DFT results

Within HSE06, GaAl2Sb3 (C222) is found to have a computed lowest direct bandgap of 1.407 eV.

GeS (P3m1) (-1% biaxial strain in the (0001) plane) was studied in HSE12s, where its computed lowest direct bandgap equals 2.731 eV. In experiments on unstrained GeS (Pnma), the smallest direct gap is 1.6 eV (single crystal, room-temperature absorption).

ZnGeSe₂ (R3m) was studied in PBEsol0, where its computed lowest direct bandgap equals 2.295 eV.

Within B1WC, In₂GaAlAs₄ (Cm) (on the lattice of In2GaAlSb4) (remark: doubtful: the k-mesh, or the interpolation on it, may be too coarse) is found to have a computed lowest direct bandgap of 0.284 eV.

Within SCAN0, H₄NF-III is found to have a computed lowest direct bandgap of 10.20 eV.

SnTeS₄ (C2/m) was studied in r2SCAN+D3(BJ), where its computed lowest direct bandgap equals 1.055 eV.

Within HSE06, Sr₂AgCuS₄ (C2/m) is found to have a computed lowest direct bandgap of 1.269 eV.

RbCa₄P₂As (P4/mmm) was studied in HSE06, where its computed lowest direct bandgap equals 1.429 eV.

Within HSE06, β-Ga₂Se₃ is found to have a computed lowest direct bandgap of 2.099 eV. In experiments on it, the band gap is 1.98 eV (β, 300 K, electrical).

Within r2SCAN, GaAl2N3 (P3m1) (-3% uniaxial strain along [0001], other dimensions held) is found to have a computed lowest direct bandgap of 3.845 eV. Experimentally, GaAl2N3 (alloy, P63mc) has a band gap of 4.87 eV (film, optical transmittance and reflectance).

NaMgAs (F4̄3m) was studied in LDA (VWN), where its computed lowest direct bandgap equals 0.834 eV.

Within HSE06, Ag₂CdSnSe₄ (I4̄2m) is found to have a computed lowest direct bandgap of 0.698 eV.

Within HSE06, Sb₄AlNAs₄ (I4̄) (-1% uniaxial strain along [110]) (remark: doubtful) is found to have a computed lowest direct bandgap of 0.550 eV.

GaSnSe₃ (P3̄1m) (+1.5% biaxial strain in the (0001) plane) was studied in HISS, where its computed lowest direct bandgap equals 1.219 eV.

Within sX-LDA, BSiPN₄ (R3) is found to have a computed lowest direct bandgap of 5.771 eV.

BaSrTiS₄ (P2₁/m) was studied in DSH, where its computed lowest direct bandgap equals 3.980 eV.

Within rSCAN, rock-salt CdS (Fm-3m) (-0.5% biaxial strain in the (110) plane) is found to have a computed lowest direct bandgap of 2.138 eV. Experiment gives unstrained CdS (wurtzite, P63mc) a band gap of 2.42 eV (at Γ).

macedonite (PbTiO₃) (+4.5% shear strain between [110] and [001]) was studied in HSE06, where its computed lowest direct bandgap equals 3.964 eV, its energy difference ΔE with respect to the unstrained lattice equals 3.823 meV/atom and its shear stress component equals 2.030 GPa.

Within r2SCAN, B3 BeSe (at 20 GPa) is found to have a computed lowest direct bandgap of 5.493 eV. As measured, BeSe (zincblende, F-43m) at ambient pressure has a smallest direct gap of 5.5 eV (direct gap at zone centre).

Within mBEEF, TeSe₂ (C2) (at 2 GPa) is found to have a computed lowest direct bandgap of 0.549 eV.

Within HSE06, Ga₄Al₂BP₇ (R3m) is found to have a computed lowest direct bandgap of 1.472 eV and a direction-averaged hole mass mh (harmonic mean) of 0.282 mₑ.

SnGe₂Br₆ (C2/m) was studied in rVV10, where its computed lowest direct bandgap equals 1.786 eV.

In₃AsS₃ (Cm) was studied in AM05, where its computed lowest direct bandgap equals 0.394 eV.

Within evGW0@r2SCAN, Cd₃SeTe₂ (P6₃mc) is found to have a computed lowest direct bandgap of 1.303 eV.